Calculated properties

Crystal	Symmetry	System	Functional	Remark	Result	experimental value
MgCdZnS$_{3}$	Imm2	-	PBEsol	-	mean atomic volume 22.0 A^3/atom	-
Rb$_{2}$AgRhCl$_{6}$	Fm$\bar{3}$m	(110)-oriented surface, 10.5 Å thick film	r²SCAN	-	EA 5.63 eV	-
wurtzite HgS	-	-	r²SCAN	-	mean atomic volume 26.2 A^3/atom	HgS (F-43m): volume = 25.05 Å³/atom (diffraction)
Cs2HgClBr3	Immm	(100) surface, 8.2 Å film	PET-OMAD-S+D3(BJ) (machine-learned potential)	-	surface energy 0.28 J m-2	-
Ba$_{2}$Ta$_{2}$O$_{7}$	C2/m	(110)-oriented surface, 18.6 Å thick film	revTPSS	doubtful: it includes the strain energy of another functional's geometry	surface energy 0.40 J m-2	-
Y4In2O	I4/mmm	neutral Y-on-In antisite, 35-atom cell	HSE12	-	density of states within about 0.4 eV of the Fermi energy 0.402 states/eV per atom	-
BaAg$_{2}$SnTe$_{2}$SSe	P1	-	r²SCAN	-	mean atomic volume 30.8 A^3/atom	-
RhNiP	P4/nmm	(100)-oriented surface, 3.5 Å thick film	HISS	doubtful	EA 4.97 eV	-
PdCs₂I₂Br₄	I4/mmm	S substitutional on Br (S_Br), substitution level 1/16	r2SCAN+rVV10	-	net spin magnetization integrated over the cell 1 μ_B; maximum spin magnetic moment on a single atom 0.498 μ_B	-
Zn$_{2}$HgS$_{3}$	P1	-	PET-MAD-S 1.6+D3(BJ) (machine-learned potential)	-	ΔH$_{f}$ -0.65 eV atom⁻¹	-
L12 TiCo3	Pm-3m	(311) surface, 5.3 Å film	PBEsol	-	WF 4.26 eV	-
V$_{12}$Ge$_{3}$As	Fm$\bar{3}$	-	PET-OMat-S (machine-learned potential)	-	transverse acoustic velocity v$_{T}$ in polycrystalline form 2.910 km/s; elastic-constant Debye temperature T$_{D}$ 408.8 K	-
Hf$_{3}$Zr$_{2}$S$_{8}$Te$_{2}$	Cm	sheet, 1 ML	HSE12	-	EA 4.80 eV	-
V$_{3}$Cr$_{3}$Mn$_{2}$	Pmmm	Sn$_{Cr}$ center (next to 2 Cr and 6 V), site fraction 1/12	PBEsol	-	ΔE$_{sub}$ 1.48 eV	-
Sr$_{3}$Mg$_{2}$Au$_{3}$Sn	Amm2	-	r²SCAN	-	lattice parameter a 4.327 angstrom; b 13.73 angstrom; unit cell dimension c 8.007 angstrom; D$_{calc}$ 7.129 g/cm^3; average distance from each atom to its closest neighbor 2.997 angstrom; shortest interatomic contact 2.807 angstrom	-
MnBi$_{2}$S$_{4}$	I4$_{1}$/amd	Cr$_{Mn}$ center, site fraction 1/4	PBEsol	-	lattice parameter a 7.838 angstrom; unit cell dimension c 11.11 angstrom; mean dopant-site bond length (CN = 4) 2.299 angstrom; volume change per atom -0.443 %	-
GaAlNAs	P2221	(110) surface, 7.1 Å film	LDA	-	ionization energy 5.01 eV	-
Pd5Au	C2/m	neutral Pd vacancy (site 3 of 3), 36-atom cell, Au-rich	SG4	doubtful: it includes the strain energy of another functional's geometry	formation energy E$_{f}$ 1.55 eV	-
Sb$_{2}$S$_{3}$	P$\bar{1}$	sheet, N = 2 layers	LDA	-	conduction-band effective mass 0.68 m_0	-
Mg$_{5}$Ag$_{6}$Al	C2/m	Al$_{Ag}$ (q = 0) center (next to 6 Ag, 1 Al and 7 Mg), vs. pure elements, 24 atoms/cell	SevenNet-l3i5 (machine-learned potential)	-	formation energy E$_{f}$ 0.51 eV	-
Ti6CuGa2	P-62m	neutral Ti vacancy (13-fold site), 27-atom cell	r2SCAN+D3(BJ)-ATM	-	density of states within about 0.4 eV of the Fermi energy 1.011 states/eV per atom	-
La$_{2}$PdAl$_{2}$	C2/m	(110)-oriented surface, 8.4 Å thick film	r²SCAN	-	density of states within about 0.2 eV of the Fermi energy 0.750 states/eV per atom	-
Hf$_{2}$TiGeO$_{8}$	P2/m	Nb$_{Hf}$ center, site fraction 1/4	PBEsol	-	ΔE$_{sub}$ 2.54 eV	-
LaNiGe$_{2}$	Cmcm	-	r2SCAN+rVV10	-	mean atomic volume 19.1 A^3/atom	-